{"formula": "YInGa4Al2N8", "sg": "Pm", "case": "+1.2% uniaxial deformation along [100]", "xc": "GGA-PBEsol", "longest Y–X distance (X = first-shell neighbor) [Å]": 2.227, "mean strain normal to the load axis [%]": -0.348}
{"formula": "CdSnZnO3", "sg": "P4mm", "xc": "PBE+D3(BJ)", "remark": "doubtful: the gap is so narrow that the bands may be inverted", "effective mass of electrons [m_0]": 0.33}
{"formula": "HfSSe", "case": "sheet", "xc": "LDA", "reciprocal of the direction-averaged inverse hole effective mass [m_0]": 0.196}
{"formula": "NaCl-type tin monoselenide", "case": "-1.5% uniaxial deformation along [001]", "xc": "LDA", "volume [Å³ per atom]": 26.0, "experiment": "unstrained SnSe (Fm-3m): volume 27.27 Å³/atom (diffraction)"}
{"formula": "beta-tin", "case": "+2% biaxial (001) strain at constant perpendicular cell length", "xc": "GFN1-xTB (tight binding)", "strain energy per atom [meV atom⁻¹]": 14.20, "⟨σ∥⟩ (tension positive) [GPa]": 4.878}
{"formula": "Li4CaN2", "sg": "I41/amd", "case": "+2.4% biaxial (001) strain at constant perpendicular cell length", "xc": "GGA-PBEsol", "strain energy per atom [meV atom⁻¹]": 6.085, "⟨σ∥⟩ (tension positive) [GPa]": 3.443}
{"formula": "Sr2AlNbO6", "sg": "P4/mmm", "xc": "SevenNet-l3i5 (machine-learned potential)", "remark": "without LO-TO splitting", "highest Γ-point phonon frequency [cm-1]": 733}
{"formula": "NbMoSe4", "sg": "Cm", "xc": "GFN1-xTB (tight binding)", "volume [Å³ per atom]": 18.3}
{"formula": "beta-manganese pyrovanadate", "sg": "C2/m", "case": "-2.4% uniaxial deformation along [010]", "xc": "vdW-DF", "magnetic moment per atom [μ_B/atom]": 0.91}
{"formula": "Be12Cr", "sg": "I4/mmm", "xc": "GGA-PBE", "average DOS within approximately ±0.4 eV of the Fermi level [states/eV per atom]": 0.196, "spin polarization near EF [%]": -6.70, "maximum atom-resolved spin moment [μ_B]": 1.880}
{"formula": "zinc blende beryllium telluride", "xc": "SevenNet-0 (machine-learned potential)", "volume [Å³ per atom]": 22.8}
{"formula": "Mg3Cd3Zn2O8", "sg": "Pmm2", "case": "-3% biaxial strain in the (001) plane", "xc": "MACE-MPA-0 (machine-learned potential)", "strain energy per atom [meV atom⁻¹]": 15.57, "⟨σ∥⟩ (tension positive) [GPa]": -7.555}
{"formula": "ZrMo5N6", "sg": "C2/m", "case": "+1.6% equibiaxial strain in (001)", "xc": "GGA-PBEsol", "computed E_gap [eV]": 0.00}
{"formula": "MgTiO3", "sg": "P4mm", "xc": "GGA-PBEsol", "formation energy from the elements [eV per atom]": -2.83, "experiment": "MgTiO3 (geikielite, rhombohedral, R-3): formation enthalpy -1573 kJ/mol (298 K)"}
{"formula": "KAgIn2Se4", "sg": "I-4", "case": "external pressure of 4 GPa", "xc": "HSEsol", "remark": "doubtful: the step to a band edge, which was taken from another method's bands, may not hold here", "computed Eg^dir [eV]": 0.637}
{"formula": "tungsten triselenide", "sg": "P-421m", "xc": "r²SCAN", "computed E_gap [eV]": 0.77}
{"formula": "RbTlPtI6", "sg": "F-43m", "xc": "PET-OMat-S (machine-learned potential)", "formation energy from the elements [eV per atom]": -0.72}
{"formula": "cuprite-type silver(I) oxide", "case": "shear strain of +1.2% between the [001] and [110] directions", "xc": "GGA-PBEsol", "avg. NN distance rNN [Å]": 2.038, "shortest Ag–X distance (X in the first shell) [Å]": 2.038, "longest Ag–X distance (X = first-shell neighbor) [Å]": 2.039}
{"formula": "tungsten ditelluride", "case": "sheet", "xc": "HSE", "remark": "doubtful: this k-mesh is coarse for a metal", "workfunction [eV]": 4.57}
{"formula": "cinnabar-type CdTe", "sg": "P3121", "case": "+1.5% biaxial strain in the (10-10) plane", "xc": "bond-order (force field)", "strain energy per atom [meV atom⁻¹]": 2.429, "⟨σ∥⟩ (tension positive) [GPa]": 0.939}
{"formula": "MgSnO2", "sg": "P4mm", "xc": "r²SCAN", "effective mass of electrons [m_0]": 1.22}
{"formula": "vanadium carbide", "sg": "Fm-3m", "case": "using the TiC cell parameters", "xc": "GGA-PBEsol", "elastic stiffness c44 [GPa]": 164.2, "νH": 0.174, "polycrystalline P-wave velocity [km s⁻¹]": 8.701, "shear sound speed (polycrystalline) [km s⁻¹]": 5.468, "θD^el [K]": 834.3, "experiment": "unstrained VC (Fm-3m): Poisson's ratio 0.22 (298 K)"}
{"formula": "ThSbTe", "sg": "P4/nmm", "xc": "SevenNet-0 (machine-learned potential)", "volume [Å³ per atom]": 30.2}
{"formula": "InGa5N6", "sg": "Cm", "xc": "r²SCAN", "effective mass of electrons [m_0]": 0.15}
{"formula": "vanadium(II) bromide", "sg": "P-3m1", "xc": "HSEsol", "remark": "not the ground state", "maximum atom-resolved spin moment [μ_B]": 2.688}
{"formula": "cubic gallium antimonide", "xc": "PW91", "Vickers hardness (empirical model) [GPa]": 4.377, "polycrystalline P-wave velocity [km s⁻¹]": 3.988, "shear sound speed (polycrystalline) [km s⁻¹]": 2.334, "θD^el [K]": 248.3, "experiment": "Vickers hardness 3.9 GPa, longitudinal speed of sound 4.3 km/s, transverse speed of sound 2.52 km/s, Debye temperature 266 K (zincblende, 300 K)"}
{"formula": "SrZn2Si2", "sg": "P-3m1", "xc": "PET-OMat-S (machine-learned potential)", "lowest zone-center optical phonon frequency (negative if imaginary) [cm-1]": 28.32}
{"formula": "HfTi2VO8", "sg": "Cm", "case": "+3% biaxial strain in the (001) plane", "xc": "PBE+U", "magnetic moment per atom [μ_B/atom]": 0.08}
{"formula": "ordered Sn0.25Ge0.375Si0.375", "sg": "Cm", "case": "-0.5% uniaxial deformation along [100]", "xc": "GGA-PBE", "volume [Å³ per atom]": 25.3}
{"formula": "W2MoO9", "sg": "Cmmm", "case": "shear strain of +2.25% between the [001] and [010] directions", "xc": "GGA-PBEsol", "remark": "doubtful: the gap is so narrow that the bands may be inverted", "reciprocal of the direction-averaged inverse hole effective mass [m_0]": 1.848}
{"formula": "Cd5SnO6", "case": "sheet", "xc": "GGA-PBE", "reciprocal of the direction-averaged inverse hole effective mass [m_0]": 3.736, "average in-plane Young's modulus Y2D [N/m]": 28.17}
{"formula": "TaVN2", "sg": "P4/mmm", "case": "external pressure of 2.5 GPa", "xc": "GGA-PBE", "average DOS within approximately ±0.2 eV of the Fermi level [states/eV per atom]": 0.752, "mean magnitude of the group velocity on the Fermi surface [10⁵ m/s]": 4.782}